At the DFT-r2SCAN level, Fe₄MnN₅ in Imm2 shows a volume per atom of 10.9 Å^3/atom.

According to DFT-r2SCAN, GaV in P4/mmm has a ΔHf of -0.27 eV/atom.

According to r2SCAN+rVV10, the (11-2) surface of CsFeSe2 in C2/c has a surface energy per unit area of 0.38 J/m².

According to DFT-PBEsol, tetragonal Fe₂BaAs₂ has a volume per atom of 19.0 Å^3/atom. When it is measured, the volume is 20.43 Å³/atom (293 K, diffraction).

According to DFT-r2SCAN, the (210) facet of baryte (BaSO₄) has an E_vac − E_VBM of 7.14 eV.

According to DFT-r2SCAN, Sc₂YGe in Cmcm has a volume per atom of 24.2 Å^3/atom.

According to DFT-r2SCAN, Mn₂RaN₂ in P-3m1 has a magnetic moment per atom of 0.00 μ_B/atom.

According to r2SCAN+rVV10, Ga₂HgS₂ in P6₃/mmc has a volume per atom of 23.5 Å^3/atom.